ordered Ta$_{0.5}$Nb$_{0.5}$N (Imm2, orthorhombic) was studied in GGA-PBEsol, where its Θ$_{D}$ (elastic) equals 701.7 K. Within LAK, zirconium orthogermanate (P2$_{1}$/c, monoclinic) is found to have a harmonic average of the effective mass of holes over crystal directions of 1.944 m_0. Nb$_{3}$VC$_{2}$ (P3m1, trigonal) was studied in r2SCAN+D3(BJ), where its minimum optical phonon frequency ω$_{min}$ at the Γ point (imaginary modes negative) equals 82.60 cm^-1. lead zirconate titanate 50/50 (P4/mmm, tetragonal) (external pressure of 5 GPa) was studied in GGA-PBEsol, where its harmonic average of the effective mass of holes over crystal directions equals 0.418 m_0. TiTaNb$_{2}$Ru$_{4}$ (Amm2, orthorhombic) (external pressure of 2 GPa) was studied in GGA-PBEsol, where its calculated band gap equals 0.00 eV. In experiments on unstrained MgTe (β, wurtzite, P63mc), the band gap is 3.49 eV (direct). wurtzite MgTe (P63mc) (+0.8% uniaxial strain along [0001]) was studied in GLLB-SC, where its calculated band gap equals 4.38 eV. Within vdW-DF-C09, MgZn$_{2}$O$_{3}$ (I$\bar{4}$m2, tetragonal) (-1.2% (001) biaxial strain) is found to have a mean atomic volume of 11.9 A^3/atom. Within WC, a sheet of CrOCl is found to have an electron affinity of 4.84 eV. Within HSE06 hybrid DFT, NaLiAs$_{2}$Se$_{4}$ (Cm, monoclinic) (+2% uniaxial strain parallel to [010]) is found to have a calculated band gap of 0.85 eV. Within RPBE, TaRu$_{2}$Ag (Fm$\bar{3}$m, cubic) is found to have a heat of formation of 0.15 eV/atom. Ti$_{2}$GeO$_{6}$ (C222, orthorhombic) was studied in GGA-PBEsol, where its mass density equals 2.607 g/cc, its mean distance to the closest neighbouring atom equals 1.768 angstrom, its unit-cell parameter a equals 5.648 angstrom, its cell parameter along the b axis equals 9.675 angstrom, its unit-cell edge length c equals 6.162 angstrom and its mean bond length between the Ti site and its 4 nearest neighbours equals 1.800 angstrom. A two-dimensional crystal of HfPtSe$_{4}$ was studied in PW91, where its ionization potential equals 5.55 eV. Experimentally, unstrained NiAl (Pm-3m) has a density of 5.9 g/cm³ (298 K). Within GGA-PBEsol, B2 nickel monoaluminide (+3.6% uniaxial strain parallel to [001]) is found to have a mass density of 6.017 g/cc, a mean distance to the closest neighbouring atom of 2.487 angstrom, a shortest bond length from Al to its first coordination sphere of 2.487 angstrom, a distance from Al to its farthest first-shell neighbor of 2.487 angstrom and an average lateral strain of -1.322 %. BaFe$_{2}$HfO$_{6}$ (R3, rhombohedral) was studied in PET-OMat-S (machine-learned potential), where its mean atomic volume equals 12.9 A^3/atom. Fe4Co3Ni (Cmmm) (+0.75% uniaxial strain along [010]) was studied in GGA-PBEsol, where its density of states within about 0.2 eV of the Fermi energy equals 1.008 states/eV per atom, its near-E$_{F}$ spin polarization equals -69.88 % and its max. atomic spin moment m$_{s}$ equals 2.815 μ_B. Within SevenNet-l3i5 (machine-learned potential), ZrRu3B2 (P6/mmm) is found to have a mean atomic volume of 12.8 A^3/atom. Within WC, MgHf2O5 (Cmcm) (+2.25% uniaxial strain along [001]) (remark: doubtful) is found to have an electron effective mass of 0.46 m_0. Mg$_{2}$SiGeN$_{4}$ (Pc, monoclinic) (-0.75% (010) biaxial strain) was studied in MACE-MPA-0 (machine-learned potential), where its elastic strain energy equals 1.283 meV/atom and its average in-plane stress (tensile positive) equals -2.397 GPa. Within DFT-LDA, KSrFe$_{4}$As$_{4}$ (C2/m, monoclinic) (+0.5% uniaxial strain parallel to [001]) is found to have a density of states within about 0.2 eV of the Fermi energy of 0.786 states/eV per atom. In experiments on Cr3Se4 (C2/m), the ordered moment is 3 μB (for Cr, 4.2 K, Cr II site). Within revTPSS, Cr3Se4 (C2/m) (spins alternating (010) planes) is found to have a density of states within about 0.4 eV of the Fermi energy of 0.394 states/eV per atom, a max. atomic spin moment m$_{s}$ of 3.157 μ_B and an energy referenced to the state obtained from a ferromagnetic (FM) initial guess of 26.78 meV per Cr atom. Within PBE+U, Ni3Mn2O7 (Cmc21) is found to have a net magnetization of 0.83 Bohr magnetons per atom. Within PET-OMat-S (machine-learned potential), Ti$_{2}$Mo$_{3}$Co$_{3}$ (Amm2, orthorhombic) (remark: without LO-TO splitting) is found to have a highest Γ-point phonon frequency of 297 cm^-1. Within LDA (VWN), CuNi (P-6m2) (at 2.5 GPa) (remark: doubtful) is found to have a density of states within about 0.2 eV of the Fermi energy of 0.875 states/eV per atom and a max. atomic spin moment m$_{s}$ of 0.000 μ_B. In experiments on unstrained SiO2 (P42/mnm), the optical gap is 8.75 eV (single crystal, 290 K, optical absorption threshold). high quartz (silicon(IV) oxide) (+2% (11$\bar{2}$0) biaxial strain) was studied in HSE06@PBE, where its calculated minimum vertical band gap equals 7.553 eV. Within HSEsol, rhombohedral perovskite LaNiO$_{3}$ is found to have a max. atomic spin moment m$_{s}$ of 1.187 μ_B. PdCoNi$_{2}$ (F$\bar{4}$3m, cubic) was studied in r2SCAN meta-GGA, where its density of states within about 0.2 eV of the Fermi energy equals 0.826 states/eV per atom, its mean Fermi speed equals 3.521 10⁵ m/s, its near-E$_{F}$ spin polarization equals -73.00 % and its max. atomic spin moment m$_{s}$ equals 2.156 μ_B. Within GGA-PBE, Sc4InAl2N7 (R3m) (+1.5% uniaxial strain along [1-100]) is found to have a unit-cell parameter a of 3.176 angstrom, a unit-cell edge length c of 53.27 angstrom, a mass density of 4.830 g/cc, a mean distance to the closest neighbouring atom of 2.188 angstrom, a shortest bond length from N to its first coordination sphere of 2.125 angstrom and a distance from N to its farthest first-shell neighbor of 2.324 angstrom. Within PBE+D4, TlGaP2 (R3m) (on the lattice of TlInP2) (remark: without LO-TO splitting) is found to have a highest Γ-point phonon frequency of 293 cm^-1. tin(II) oxide (Pmn2$_{1}$, orthorhombic) (shear strain of +3.6% between the [001] and [100] directions) was studied in PBE+D3(BJ), where its mean distance to the closest neighbouring atom equals 2.154 angstrom, its shortest bond length from Sn to its first coordination sphere equals 2.154 angstrom and its distance from Sn to its farthest first-shell neighbor equals 2.173 angstrom. Within DFT-LDA, TiMoS4 (P2/m) (+2% biaxial strain in the (001) plane) is found to have a density of states within about 0.2 eV of the Fermi energy of 0.578 states/eV per atom, an elastic strain energy of 8.889 meV/atom and an average in-plane stress (tensile positive) of 3.728 GPa. SnGe (Pmma) was studied in r2SCAN meta-GGA, where its mean atomic volume equals 28.9 A^3/atom. A sheet of Sb2STe2 (+1.5% biaxial strain in its plane) was studied in GGA-PBEsol (remark: doubtful: the k-points may have missed a band edge, or a crossing of bands), where its electron affinity equals 5.04 eV.